{"compound": "Pb3ZrTi2O9", "space_group": "Cmmm, no. 65", "system": "under an applied pressure of 2 GPa", "method": "MACE-MPA-0 (machine-learned potential)", "volume [Å³ per atom]": 13.2}
{"compound": "In6Te3SeS2", "system": "atomically thin sheet", "method": "HSE06@PBE", "calculated smallest direct gap [eV]": 1.931}
{"compound": "Na2PtO2", "space_group": "Immm", "system": "-1.2% biaxial strain in the (001) plane", "method": "PBE", "remark": "without LO-TO splitting", "highest zone-center phonon [cm⁻¹]": 532}
{"compound": "MoReS4", "system": "atomically thin sheet, isotropic in-plane strain of -0.8%", "method": "optB88-vdW", "work function [eV]": 4.78}
{"compound": "Ti2Fe3Ga", "space_group": "P63/mmc", "method": "PBE", "remark": "doubtful", "volume [Å³ per atom]": 13.3}
{"compound": "TiV2NbS8", "space_group": "Pm, no. 6", "method": "PBEsol", "density [g/cm³]": 3.826, "mean distance to the nearest neighbour [Å]": 2.280, "lattice constant a [Å]": 4.757, "lattice constant b [Å]": 4.719, "lattice constant c [Å]": 9.652, "β of the conventional cell [°]": 91.25}
{"compound": "Hf3Ni2Al", "space_group": "Fd-3m", "method": "PBE", "largest spin moment on one atom [μB]": 0.000}
{"compound": "InGaBi2", "space_group": "P-4m2, no. 115", "method": "LDA", "remark": "doubtful", "density of states within about 0.2 eV of the Fermi level [states/eV per atom]": 0.242}
{"compound": "titanium dioxide(B)", "space_group": "C2/m, no. 12", "system": "under an applied pressure of 2 GPa", "method": "r2SCAN", "volume [Å³ per atom]": 11.8, "experimental value": "TiO2 (P42/mnm) at ambient pressure: volume 10.38 Å³/atom (diffraction)"}
{"compound": "YScInN3", "space_group": "C2/m, no. 12", "method": "LDA", "calculated smallest direct gap [eV]": 1.445}
{"compound": "NbRh3", "space_group": "Pm-3m, no. 221", "method": "PBE", "volume [Å³ per atom]": 14.8, "experimental value": "volume 14.34 Å³/atom (diffraction)"}
{"compound": "manganese phosphide", "space_group": "P63/mmc, no. 194", "method": "PBE", "density of states within about 0.2 eV of the Fermi level [states/eV per atom]": 0.811, "mean Fermi velocity [10⁵ m/s]": 3.198, "spin polarisation near the Fermi level [%]": -18.67, "largest spin moment on one atom [μB]": 1.959, "experimental value": "MnP (Pnma): ordered moment 1.29 μB (for Mn)"}
{"compound": "BaCoGe", "space_group": "P213, no. 198", "method": "PBE", "formation energy [eV per atom]": -0.27}
{"compound": "rock-salt potassium fluoride", "system": "-2% uniaxial deformation along [001]", "method": "PBEsol", "electron effective mass [electron masses]": 0.54}
{"compound": "TiFeH2", "space_group": "Pmma, no. 51", "method": "r2SCAN", "density of states within about 0.2 eV of the Fermi level [states/eV per atom]": 0.327, "spin polarisation near the Fermi level [%]": 32.52, "largest spin moment on one atom [μB]": 1.819}
{"compound": "ReGa3", "space_group": "P42/mnm, no. 136", "method": "PBEsol", "volume [Å³ per atom]": 18.3}